* Cu3VTe2S2 (Cmm2): hybrid DFT (HSE06) calculated band gap Eg 1.28 eV
* rhombohedral CaUO₄: r2SCAN+rVV10 (remark: without LO-TO splitting) maximum zone-center phonon frequency (no LO-TO splitting) 694 1/cm; vs measured: highest zone-centre phonon = 696 cm⁻¹ (Raman spectroscopy)
* LiZnP (F-43m), carriers: holes: full matrix elements in PBEsol, on HSE06's bands mobility of holes computed using the full matrix elements 160 cm²/Vs
* lead gallium niobium oxide (Pb₂GaNbO₆) (Cmc2₁, No. 36): DFT (r2SCAN) electron DOS mass 4.40 m_0, electron effective mass in the lightest direction 0.64 m_0, interband spacing to the next-higher band at the electron band edge 0.55 eV, DOS effective mass md* for holes 0.76 m_0, effective hole mass mh* along the direction of smallest mass 0.35 m_0, maximum eigenvalue of the hole effective-mass tensor 1.22 m_0
* cesium potassium tin phosphide (CsKSn₂P₂) (P6₃/mmc, No. 194): rev-vdW-DF2 density 4.19 g/cm3, ΔE vs. competing phases 20 meV atom⁻¹
* lanthanum germanide (La₄Ge₃) (I4̄3d, No. 220): r2SCAN, quasi-harmonic to first order r²SCAN orientation-averaged coefficient of linear thermal expansion at 300 K 10.1 ppm/K, average linear thermal expansion coefficient from 300 to 1000 K calculated with r2SCAN 10.0 ppm/K, r2SCAN Grüneisen parameter γ at 300 K 1.13, constant-volume thermal pressure coefficient at 300 K from the r2SCAN functional 1.55 MPa/K
* KSnSb (P63mc): r2SCAN+rVV10 density 4.26 g/cm3, cohesive energy per atom 2.80 eV/atom
* Be2 S4 Si1 (I4̄2m, No. 121): DFT (r2SCAN) V/N 17.1 Å³ per atom
* CaGeN2 (I-42d): DFT (r2SCAN) V/N 13.2 Å³ per atom
* lanthanum vanadium iron boride (LaVFeB₆) (Imm2, No. 44): DFT (r2SCAN) net spin moment 0.20 μ_B/atom
* sodium barium iridium hydride (NaBaIrH₆) (F4̄3m, No. 216): hybrid DFT (HSE06) calculated band gap Eg 4.55 eV
* Al1 Ge1 O4 Rb1 (Pna2₁, No. 33): DFT (r2SCAN) calculated band gap Eg 4.50 eV
* YPdP (P63/mmc), at: A: PBEsol, harmonic lowest Γ-point optical phonon frequency (PBEsol, negative if imaginary) 52 1/cm, highest Γ-point phonon frequency without LO-TO splitting (PBEsol) 326 1/cm, lowest phonon frequency at cell-doubling q-points (PBEsol, negative if imaginary) 57 1/cm, most negative phonon frequency (PBEsol, 0 if no imaginary modes) 0 1/cm, maximum phonon frequency (PBEsol) 365 1/cm, PBEsol mean phonon frequency ⟨ω⟩ 172 1/cm
* radium thorium oxide (RaThO₃) (P4/mbm, No. 127): DFT (r2SCAN) calculated band gap Eg 3.95 eV
* potassium sulfide (K₂S₃) (Cmc2₁, No. 36): r2SCAN+rVV10 with independent particles and HSE06's gap, at 589 nm refractive-index anisotropy Δn at 589 nm (when below the direct energy gap) 0.490, n at 589 nm (for ħω < direct Eg) 2.12
* ZnC2O4 (P21/c): r2SCAN+D4 net spin moment 0.00 μ_B/atom
* ordered In₀.₅Ga₀.₅S (P1̄, No. 2): r2SCAN+rVV10 ΔE vs. competing phases 46 meV atom⁻¹
* Ti2CSb2 (R-3m): r2SCAN+rVV10 formation energy per atom -0.56 eV/atom
* LiSrIBr2 (P63/mmc): DFT (r2SCAN) formation energy per atom -1.97 eV/atom
* F2 Hf1 K2 S2 (C2/m, No. 12): DFT (r2SCAN) calculated smallest direct gap 2.42 eV
* γ-LiIO₃: at 0 K, r2SCAN max. clamped EO coefficient rij 6.60 pm/V, clamped (n³r/ε)_max with ε along the field 6.67 pm/V, max. n³r^S 35.8 pm/V
* tantalum nickel selenide (Ta₂Ni₃Se₈) (Pbam, No. 55): r2SCAN with independent particles and HSE06's gap theoretical maximum solar cell efficiency for a film 100 nm thick 18.5 %
* Cs2PoI6 (Fm-3m): r2SCAN+rVV10 with independent particles and r2SCAN+rVV10's gap, at long wavelengths static birefringence Δn (IPA) 0.000, independent-particle refractive index in the long-wavelength limit 2.48
* Ba3H4S5 (P-3m1): HSE06+D3 calculated band gap Eg 3.80 eV